crystal; symmetry; functional; volume [Å³/atom]; lab value
Bi₃TeBr₇; P3m1, No. 156; HSE06+D3; 33.8; -
Na₂Tl; Cmcm, No. 63; r²SCAN; 27.9; Na2Tl (C2221): volume = 30.14 Å³/atom (diffraction)
NaOsO3; Pm-3m; r²SCAN; 11.3; -
YMg2ZnN3; P63/mmc; r²SCAN; 12.9; -
RbNbS₂; R3m, No. 160; r2SCAN+rVV10; 20.9; -
ordered Mg₀.₅Zn₀.₅P; P4/mmm, No. 123; PBEsol; 16.9; -
BaC₄O₄; P4/mcc, No. 124; r²SCAN; 14.9; BaC4O4 (I4/mcm): volume = 13.94 Å³/atom (diffraction)
Nb2ReRh; Fm-3m; r²SCAN; 16.2; -
LiPt₄Be₂; P4/mmm, No. 123; r²SCAN; 12.6; -
LiSi₈; P6̄m2, No. 187; r²SCAN; 18.4; -
HfBeB; I4₁md, No. 109; r²SCAN; 11.2; -
Sc₃RhO₆; R3̄, No. 148; r2SCAN+rVV10; 11.6; -